First-principles data

When Zr3PdPt2Zn3In3 (space group Imm2) (at 5 GPa) is calculated with DFT (r2SCAN), the a is 4.611 Å, the unit-cell parameter b is 13.84 Å, the cell length c is 6.493 Å, the D_calc is 10.51 g/cm^3, the avg. NN distance rNN is 2.794 Å and the shortest Zn nearest-neighbour distance is 2.767 Å.
We ran DFT (PBEsol) on tetragonal gold aluminum telluride AuAlTe2 (space group I-42d) and found that its calculated Eg is 0.2 eV.
We ran r2SCAN+D3(BJ) on rhombohedral CdGeN2 (space group R3m) and found that its density of states N(E) averaged over approximately EF ± 0.2 eV is 0.116 states/eV per atom.
When rhombohedral vanadium boride VB3 (space group R-3m) (in the WB3 lattice) is calculated with DFT (r2SCAN), the density of states N(E) averaged over approximately EF ± 0.2 eV is 0.436 states/eV per atom.
When rock-salt ZrC (space group Fm-3m) (+3% biaxial strain in the (110) plane) is calculated with DFT-LDA, the density of states N(E) averaged over approximately EF ± 0.2 eV is 0.156 states/eV per atom, the average vF is 5.465 10⁵ m/s, the elastic strain energy is 35.72 meV per atom and the average in-plane stress (tensile positive) is 14.49 GPa.
We ran LAK on Y3AgAuIn (space group I4/mmm) (remark: doubtful: it includes the strain energy of another functional's geometry) and found that its enthalpy of formation is -0.6 eV per atom.
When 1T-HfS2 (space group P-3m1) (ε_biax = -0.75% in the (0001) plane) is calculated with r2SCAN+D3(BJ), the minimum optical phonon frequency ω_min at the Γ point (imaginary modes negative) is 161.3 cm⁻¹, the lattice thermal conductivity at 300 K, averaged over x, y and z is 14.94 W/(m K), the phonon thermal conductivity κph in the plane normal to c at 300 K is 21.03 W/(m K), the c-axis phonon thermal conductivity κph at T = 300 K is 2.755 W/(m K) and the direction-averaged lattice contribution to the thermal conductivity at 300 K with every element isotopically pure is 15.06 W/(m K).
When orthorhombic lead titanium tin oxide PbTi2SnO6 (space group Amm2) (ε_biax = +1.2% in the (001) plane) is calculated with DFT (r2SCAN), the lattice strain Δd/d0 of the (001) planes is -2.804 %.
We ran PET-MAD-S 1.6 (machine-learned potential) on hexagonal Ti-Mo-Cu compound Ti2MoCu6 (space group P6/mmm) and found that its enthalpy of formation is 0.0 eV per atom.
We ran Stillinger-Weber (force field) on trigonal ordered Hg0.25Zn0.75S0.75Se0.25 (space group P3m1) and found that its c44 is 26.84 GPa, its ν (Hill average) is 0.338, its speed of sound (longitudinal, polycrystalline) is 4.727 km s⁻¹, its vt (polycrystal) is 2.336 km s⁻¹ and its elastic-constant Debye temperature TD is 279.0 K.
We ran PET-OMat-S (machine-learned potential) on orthorhombic ordered Ta0.5Nb0.5P (space group Pmm2) (ε_biax = +0.75% in the (010) plane) and found that its cell volume per atom is 16 Å³/atom.
When orthorhombic calcium zinc oxide Ca2ZnO3 (space group Immm) is calculated with hybrid DFT (HSE06) (remark: without LO-TO splitting), the highest phonon wavenumber at q = 0 (without LO–TO splitting) is 701 cm⁻¹.
When rhombohedral barium selenide BaSe (space group R3m) is calculated with DFT (r2SCAN), the cell volume per atom is 37 Å³/atom. In experiments on BaSe (Fm-3m), the volume is 35.94 Å³/atom (diffraction).
We ran DFT (r2SCAN) on Zr2PtPdSi2 (space group P-6m2) (remark: doubtful: it relaxed to a cell whose proportions differ from the given one's by over 8%) and found that its density of states N(E) averaged over approximately EF ± 0.2 eV is 0.556 states/eV per atom, its G_VRH is 61.92 GPa, its polycrystalline Young's modulus (Hill) is 164.0 GPa, its c11 is 303.8 GPa, its c12 is 156.9 GPa and its c13 is 122.6 GPa.
When triclinic Pt-Al compound PtAl7 (space group P-1) is calculated with EAM (force field), the minimum optical phonon frequency ω_min at the Γ point (imaginary modes negative) is 100.3 cm⁻¹.
We ran r2SCAN+D3(BJ) on hexagonal WSi2 (space group P6222) (+1% biaxial strain in the (10-10) plane) and found that its elastic strain energy is 4.592 meV per atom and its average in-plane stress (tensile positive) is 5.491 GPa.
When orthorhombic Sc-Ni-Zn-In compound Sc3Ni6Zn2In (space group Immm) is calculated with HISS, the cell volume per atom is 14 Å³/atom.
When rhombohedral In3Ga4P6As (space group R3m) (ε_biax = +3% in the (0001) plane) is calculated with DFT (r2SCAN), the elastic strain energy is 19.82 meV per atom and the average in-plane stress (tensile positive) is 4.389 GPa.
We ran DFT (PBEsol) on orthorhombic Hg2BeSeTe2 (space group Imm2) (pressurized to 3 GPa) (remark: without LO-TO splitting) and found that its highest phonon wavenumber at q = 0 (without LO–TO splitting) is 446 cm⁻¹.
We ran hybrid DFT (HSE06) on monoclinic B3AlN3As (space group Pm) and found that its cell volume per atom is 10 Å³/atom.
We ran DFT (PBEsol) on orthorhombic cesium rubidium palladium hydride CsRbPdH4 (space group Pmmm) and found that its minimum optical phonon frequency ω_min at the Γ point (imaginary modes negative) is 49.07 cm⁻¹, its mean high-frequency relative permittivity is 3.286 and its direction-averaged n(0) is 1.813.
We ran SevenNet-0 (machine-learned potential) on tetragonal lanthanum platinum arsenide LaPtAs (space group I41md) (ε_biax = -1.5% in the (110) plane) and found that its cell volume per atom is 23 Å³/atom.
We ran DFT (PBEsol) on tetragonal MgY2GeN4 (space group I-42m) and found that its cell volume per atom is 15 Å³/atom.
When Zr3Pd4As4 (space group I-42m) is calculated with hybrid DFT (HSE06), the conduction-band effective mass is 0.39 m_0.
When tetragonal ordered BeS0.5Te0.5 (space group I-42d) (ε_biax = +3.6% in the (001) plane) is calculated with DFT (r2SCAN), the elastic strain energy is 18.53 meV per atom and the average in-plane stress (tensile positive) is 4.313 GPa.
We ran LAK on tetragonal Ru-Pt-Cu-Al compound RuPt3Cu2Al6 (space group I4mm) (remark: doubtful: it includes the strain energy of another functional's geometry) and found that its enthalpy of formation is -0.7 eV per atom.
We ran hybrid DFT (HSE06) on cubic Mg-La-Sc-In compound MgLaScIn (space group F-43m) and found that its minimum optical phonon frequency ω_min at the Γ point (imaginary modes negative) is 124.9 cm⁻¹.
When orthorhombic CN (space group Pnnm) (+1% [010] uniaxial strain) is calculated with DFT (r2SCAN), the cell volume per atom is 6 Å³/atom.
We ran optB88-vdW on tetragonal titanium tungsten germanide TiWGe (space group I4mm) and found that its bulk modulus B is 183 GPa.
When epsilon-Au3In is calculated with TM, the cell volume per atom is 18 Å³/atom. As measured, it has a volume of 17.98 Å³/atom (diffraction).
When cubic Cs3SO4F (space group P-43m) is calculated with vdW-DF2, the minimum optical phonon frequency ω_min at the Γ point (imaginary modes negative) is -32.73 cm⁻¹.
We ran DFT (PBEsol) on KBaBiI6 (space group P312) and found that its c33 is 9.70 GPa, its c44 is 3.10 GPa, its ν (Hill average) is 0.373, its speed of sound (longitudinal, polycrystalline) is 1.728 km s⁻¹, its vt (polycrystal) is 0.778 km s⁻¹ and its elastic-constant Debye temperature TD is 71.34 K.